Computed values

Compound; Symmetry; Case; Theory; Remark; Result; lab value
La₃InN; Pm3̄m, cubic; same cell size and shape as Lu₃InN; SevenNet-l3i5 (machine-learned potential); -; lowest zone-centre optic mode frequency (negative when imaginary) -75.83 cm-1; -
Pt₅Ni₃Si₈; Pm, monoclinic; 4.5 GPa; PBEsol; -; "cell length a 5.337 Å; b 3.488 Å; cell length c 11.59 Å; mass density 10.60 g/cm³; mean nearest-neighbour (NN) spacing 2.338 Å; mean distance between the nickel site and the 10 closest atoms 2.530 Å"; -
HfNi₃; R3̄m, rhombohedral; -; LDA; -; density of states within about 0.4 eV of the Fermi energy 0.263 states/eV per atom; -
gamma-P₃N₅; -; -; HSE06@PBE; -; calculated direct gap E_g,dir 4.864 eV; -
PtCoNi₆; P4/mmm, tetragonal; -; PBE; -; "density of states within about 0.2 eV of the Fermi energy 1.442 states/eV per atom; degree of spin polarisation around E_F -72.35 %; max. atomic spin moment m_s 1.778 Bohr magnetons"; -
TiS₂; -; two-dimensional (2D) nanosheet, same cell size and shape as TiSe₂; WC; without LO-TO splitting; maximum zone-center phonon frequency (no LO-TO splitting) 345 cm-1; -
Mo₂SeTe₃; -; two-dimensional (2D) nanosheet, +1% uniaxial strain along the shortest lattice vector, other dimensions fixed; PBE; -; "ΔE vs. the undeformed cell 0.812 meV/atom; σ_2D (uniaxial, tensile positive) 0.855 N/m"; -
PtIrSi₂; Pmn2₁, orthorhombic; under biaxial strain of -1% in the (001) plane; PET-OMat-S (machine-learned potential); -; mean atomic volume 14.7 Å³/atom; -
GaInO₃; R32, rhombohedral; [0001] axis strained uniaxially by +1.5%; MACE-MPA-0+D3(BJ) (machine-learned potential); -; mean atomic volume 11.4 Å³/atom; unstrained GaInO3 (P63/mmc): volume 11.42 Å³/atom (diffraction)
ZrHfS4; P-4m2; -; MACE-MPA-0 (machine-learned potential); -; mean atomic volume 20.8 Å³/atom; -
TiGeSi; Fdd2, orthorhombic; [010] axis strained uniaxially by +1%; PBE; -; density of states within about 0.2 eV of the Fermi energy 0.369 states/eV per atom; -
HfMoN₂; P3m1, trigonal; -; AM05; -; density of states within about 0.4 eV of the Fermi energy 0.360 states/eV per atom; -